Computed values

We ran r2SCAN meta-GGA on trigonal Ho3N2 (P-3m1) and found that its incompressibility is 110 GPa.

We ran linear response in r2SCAN on orthorhombic BiSc3Te2 (Immm) and found that its electron-phonon coupling constant λ (r2SCAN) is 0.46.

In experiments on Ag2V4O11 (C2/m), the band gap is 2.1 eV (nanostructure, UV-vis absorption). We ran HSE06 hybrid DFT on epsilon-Ag2V4O11 (C2/m) and found that its calculated bandgap is 1.89 eV.

When V2RuC (P63/mmc) is calculated with r2SCAN meta-GGA, the mass density is 7.90 g/cc, the energy above the convex hull of competing phases is 47 meV per atom, the cohesion energy is 6.27 eV atom⁻¹ and the Fermi-level density of states is 0.73 per eV per atom.

We ran r2SCAN meta-GGA on the (110) surface of ErNiSn4 (Cmmm) (no spin) and found that its surface energy is 0.73 J m⁻².

We ran r2SCAN+rVV10 on tetragonal BeIn2Te4 (I-4) and found that its E_form is -0.44 eV atom⁻¹.

We ran Boltzmann equation in r2SCAN, with Si's mass set to 73 on rhombohedral Y2SiTe (R-3m) (temperature: 300, mass of: Si, mass: 73.0) (remark: without scattering by electrons; metallic, and in good metals electrons carry most of the heat; the lattice part leaves out scattering by electrons, so may be too high) and found that its r2SCAN Boltzmann-transport lattice thermal conductivity κ_lat at 300 K, averaged over x, y and z, with the mass of one element artificially changed is 13.07 W/m·K, its largest eigenvalue of κ_lat (r2SCAN, phonon BTE, T = 300 K, one element's mass altered) is 13.19 W/m·K, its lattice thermal conductivity along the least conductive direction at 300 K (BTE, r2SCAN, one element's atomic mass modified) is 13.02 W/m·K, its lattice thermal conductivity anisotropy κ_max/κ_min at 300 K with one element's mass changed (BTE, r2SCAN) is 1.01, its κ_lat (avg., isotopically pure, 300 K, r2SCAN-BTE, mass of one element modified) is 13.70 W/m·K and its BTE-calculated LTC along the a axis at 300 K using r2SCAN with one element assigned a different mass is 13.02 W/m·K.

We ran r2SCAN+rVV10 on orthorhombic InS and found that its BTE-calculated LTC along the a axis at 300 K using r2SCAN is 3.58 W/m·K, its κ_lat,b (300 K, BTE, r2SCAN) is 5.83 W/m·K, its phonon thermal conductivity along the c axis at 300 K from r2SCAN Boltzmann transport calculations is 8.44 W/m·K, its κ-weighted median phonon MFP (r2SCAN, BTE, 300 K) is 90.6 nm, its isotope-pure κph at T = 300 K, averaged over directions (BTE, r2SCAN) is 5.96 W/m·K and its four-phonon contribution to the total scattering rate of heat-carrying phonons at 300 K (BTE, r2SCAN) is 6.1 %.

When rhombohedral Mn3Ge2 (R-3m) is calculated with r2SCAN meta-GGA, the mass density is 6.83 g/cc, the energy above the convex hull of competing phases is 64 meV per atom, the cohesion energy is 3.61 eV atom⁻¹ and the Fermi-level density of states is 0.41 per eV per atom.

We ran r2SCAN+rVV10 on tetragonal KAg2PS4 (I-42m) and found that its E_form is -0.59 eV atom⁻¹.

As measured, Sb2Se3 (Pnma) has a formation enthalpy of -127.6 kJ/mol (orthorhombic, 298 K). We ran HSE06+D3 on Sb2Se3 (Pnma) and found that its E_form is -0.28 eV atom⁻¹.

We ran r2SCAN meta-GGA on orthorhombic HfNbSn (Cmce) and found that its mass density is 10.36 g/cc, its energy above the convex hull of competing phases is -3 meV per atom, its cohesion energy is 5.70 eV atom⁻¹ and its Fermi-level density of states is 0.43 per eV per atom.